First-principles data

Experimentally, MgZn2O3 (alloy, P63mc) has a band gap of 3.99 eV (film, optical transmission). Calculations on orthorhombic MgZn2O3 (Cmc21) (+1.5% biaxial strain in the (001) plane) with PBEsol yield a theoretical E_gap of 1.49 eV.
Calculations on body-centered cubic metallic silver with LDA yield an average electron speed at the Fermi level of 14.09 10⁵ m/s, a c11 of 128.4 GPa, a c12 of 130.8 GPa and a c44 of 76.41 GPa.